First-principles data

## Cd5ZnTeS3Se2 [Cm, #8]
PET-OMat-S (machine-learned potential) results
bulk modulus: 47 GPa

## TaS4 [P4/mcc, #124]
DFT (r2SCAN) results
bulk modulus: 78 GPa

## TaAuCo [P63/mmc, #194]
MACE-MPA-0 (machine-learned potential) results
bulk modulus: 229 GPa

## Lu3C2 [P-3m1]
DFT (PBEsol) results
bulk modulus: 62 GPa

## Ba2Ga [I4/mcm, #140]
PET-MAD-S 1.6 (machine-learned potential) results
bulk modulus: 17 GPa

## WRuNi2 [P4/mmm, #123]
DFT (PBEsol) results
bulk modulus: 293 GPa

## CaCu4P2 [R-3m, #166]
hybrid DFT (HSE06) results
bulk modulus: 93 GPa

## HfN [P63/mmc, #194]
DFT (PBEsol) results
bulk modulus: 286 GPa
measured: HfN (Fm-3m): bulk modulus = 260 GPa

## ScW2Al4 [I4/mmm, #139]
DFT (PBEsol) results
bulk modulus: 154 GPa

## CdLa2N2 [I4/mmm, #139]
DFT (PBEsol) results
bulk modulus: 97 GPa

## Mn2FeNi [Pmm2]
DFT (PBEsol) results
bulk modulus: 299 GPa

## Mg2SnSiP4 [I-4]
MACE-MPA-0 (machine-learned potential) results
bulk modulus: 77 GPa

## ordered In0.8Ga0.2N [I-4, #82]
DFT (PBEsol) results
bulk modulus: 144 GPa

## La2Hf2O7 [C2/m, #12]
DFT (PBEsol) results
bulk modulus: 106 GPa

## Sc2AlO [P63/mmc, #194]
hybrid DFT (HSE06) results
bulk modulus: 116 GPa

## Rb2NaCaF6 [Fm-3m]
DFT (PBEsol) results
bulk modulus: 34 GPa

## TaTi2Ru3 [P4/mmm, #123]
PET-OMAD-S (machine-learned potential) results
bulk modulus: 219 GPa

## Pd3In2Ge [P6/mmm, #191]
DFT (PBEsol) results
bulk modulus: 119 GPa

## Sc2GeSe4 [C2/m]
DFT (PBEsol) results
bulk modulus: 51 GPa

## MgTlInCl4 [Cm, #8]
DFT (PBEsol) results
bulk modulus: 15 GPa

## CsNaSe [P-6m2, #187]
vdW-DF3-opt1 results
bulk modulus: 19 GPa

## TaIrAl [Imma, #74]
PET-OMat-S (machine-learned potential) results
bulk modulus: 221 GPa

## InAl4P3As2 [R3m, #160]
GFN1-xTB (tight binding) results
bulk modulus: 67 GPa

## LaAuPb [P63mc, #186]
hybrid DFT (HSE06) results
bulk modulus: 68 GPa